Within DFT-PBEsol, In substituting for Pb in LaPdPb in P31m (1 in 9) is found to have a ΔE$_{sub}$ of -0.17 eV.
A (110)-oriented surface of Mg$_{3}$HfNi$_{4}$ in P4/mmm (6.5-Å-thick slab) was studied in MACE-MPA-0 (machine-learned potential), where its E$_{surf}$ equals 1.25 J m⁻².
Within DFT (LDA), a (001)-oriented surface of ZrCuGe in Pnma (14.6-Å-thick slab) (remark: doubtful: it includes the strain energy of another functional's geometry) is found to have an E$_{surf}$ of 2.43 J m⁻².
Ru$_{2}$OsP$_{12}$ in P1 was studied in DFT (LDA), where its m$_{e}$* equals 0.47 mₑ.
Within DFT-HSE06, substitutional Ni on the Al site (4-fold site) in θ-Al$_{2}$O$_{3}$ in C2/m (1 of 16 replaced) is found to have a lattice constant a of 11.83 Å, a b-axis lattice constant of 2.910 Å, a cell length c of 5.628 Å, a mean dopant-site bond length (CN = 4) of 1.828 Å and a volume change per atom of 0.572 %.
Within DFT-PBEsol, a (100)-oriented surface of PtZn$_{3}$ in I4/mmm (5.6-Å-thick slab) is found to have a calculated energy gap of 0.00 eV.
Within DFT-r2SCAN, substitutional Ge on the Mn site in B2 NiMn (1 of 16 replaced) is found to have a lattice constant a of 2.918 Å, a mean dopant-site bond length (CN = 8) of 2.515 Å and a volume change per atom of -0.089 %.
Within SCAN, a (010)-oriented surface of SbAlTe$_{3}$ in P2$_{1}$/m (4.0-Å-thick slab) is found to have a valence band maximum below the vacuum level of 5.64 eV.
Within DFT-PBEsol, a (110)-oriented surface of PdNi$_{2}$Sn$_{4}$ in C2/m (3.9-Å-thick slab) (remark: doubtful) is found to have a density of states within about 0.2 eV of the Fermi energy of 0.733 states/eV per atom.
Within r2SCAN+SOC, a neutral Cu vacancy defect in RhCuZn$_{6}$ in Pmm2 (supercell size: 32 atoms) is found to have a density of states within about 0.4 eV of the Fermi energy of 0.298 states/eV per atom.
A (0001)-oriented surface of Fr$_{3}$As in P6$_{3}$/mmc (5.7-Å-thick slab) was studied in DFT-HSE06, where its valence band maximum below the vacuum level equals 1.89 eV.
Within DFT-r2SCAN, substitutional Cu on the Sn site in D019 Ti$_{3}$Sn (1 of 6 replaced) is found to have a density of states within about 0.4 eV of the Fermi energy of 1.065 states/eV per atom.
The (110) surface of eta-Mn3N2 in I4/mmm (4.0 Å film) was studied in DFT-HSE06 (remark: not the ground state), where its magnetization M equals 2.60 Bohr magnetons per atom.
Within r2SCAN+rVV10, neutral antisite Sn on the Se sublattice in SnSSe in P6$_{3}$mc (24-atom cell, μ$_{i}$ = μ$_{i}$(pure element)) (remark: doubtful: it includes the strain energy of another functional's geometry) is found to have an E$_{f}$ of 1.66 eV.
Mo$_{3}$SnS$_{6}$Se$_{2}$ in P3m1 was studied in DFT-r2SCAN, where its density of states within about 0.4 eV of the Fermi energy equals 0.058 states/eV per atom.
Within DFT-HSE06, neutral interstitial Sb in Sn$_{6}$Sb$_{2}$TeSe$_{3}$ in P$\bar{1}$ (36-atom cell, μ$_{i}$ = μ$_{i}$(pure element)) (remark: doubtful: it includes the strain energy of another functional's geometry) is found to have an E$_{f}$ of 0.67 eV.
Pt$_{2}$Cu$_{3}$ in P4$_{2}$/m was studied in DFT-HSE06, where its density of states within about 0.2 eV of the Fermi energy equals 0.321 states/eV per atom.
Within MACE-MPA-0 (machine-learned potential), substitutional Zn on the Pt site (site 3 of 4) in Pt$_{9}$Pd$_{2}$Au in P4/mmm (1 of 36 replaced) is found to have a ΔE$_{sub}$ of -1.33 eV.
Within r2SCAN+SOC, Mg$_{2}$Pd$_{5}$Al in Pbam is found to have a density of states within about 0.4 eV of the Fermi energy of 0.227 states/eV per atom.
Within HSEsol, a (10$\bar{1}$1)-oriented surface of In$_{2}$Te$_{3}$ in R$\bar{3}$c (9.2-Å-thick slab) (remark: doubtful: this k-mesh is coarse for a metal) is found to have a conduction band minimum below the vacuum level of 4.91 eV.
A (100)-oriented surface of Pt$_{2}$Cu$_{5}$Ge in Pbam (13.1-Å-thick slab) was studied in HSEsol, where its WF equals 4.67 eV.
Within optB88-vdW, CuAl2AsSe2 in F222 is found to have a hole effective mass (harmonic mean over directions) of 0.342 mₑ.
Within DFT-r2SCAN, a (001)-oriented surface of TlZnCl$_{3}$ in C2/m (14.6-Å-thick slab) is found to have a conduction band minimum below the vacuum level of 2.81 eV.
A freestanding sheet of In$_{2}$Sb$_{4}$Se$_{4}$Te$_{5}$ in Cm (2 ML) was studied in r2SCAN+D3(BJ), where its conduction band minimum below the vacuum level equals 4.82 eV.
Within DFT-r2SCAN, the (010) surface of SnZrS3 in Pnma (7.4 Å film) is found to have an E$_{surf}$ of 0.52 J m⁻².
A neutral C interstitial in AuSn3Te4 in R3m (32-atom cell) was studied in DFT-r2SCAN, where its maximum host-atom displacement equals 1.921 Å.
Within DFT-r2SCAN, Cu substituting for Mo in 2H-MoTe2 in P63/mmc (1 in 8) (remark: doubtful) is found to have a total magnetic moment per cell of 1 μB and a highest spin magnetic moment among all atomic sites of 0.223 μB.
NaICl$_{2}$ in P6$_{3}$/mmc was studied in HSEsol, where its m$_{e}$* equals 0.56 mₑ.
A (10$\bar{1}$0)-oriented surface of Ca$_{2}$Au$_{6}$Sb in P$\bar{3}$m1 (11.0-Å-thick slab) was studied in HISS, where its WF equals 3.81 eV.
Within DFT (LDA), SrNb2O6 in C2/m is found to have a calculated largest spacing between adjacent energy levels near the Fermi level of 3.547 eV and a calculated energy of the lowest unoccupied state relative to the highest occupied state of 3.547 eV. Measurements on SrNb2O6 (P21/c) find a band gap of 4.18 eV (powder, UV-vis diffuse reflectance absorption edge).
A neutral Mg vacancy (6-fold site) in Mg3Ni4P4 in C2/m (33-atom cell) was studied in SOGGA, where its density of states within about 0.4 eV of the Fermi energy equals 0.435 states/eV per atom.
A (010)-oriented surface of CaGa$_{4}$ in C2/m (9.1-Å-thick slab) was studied in DFT-PBEsol, where its WF equals 4.09 eV.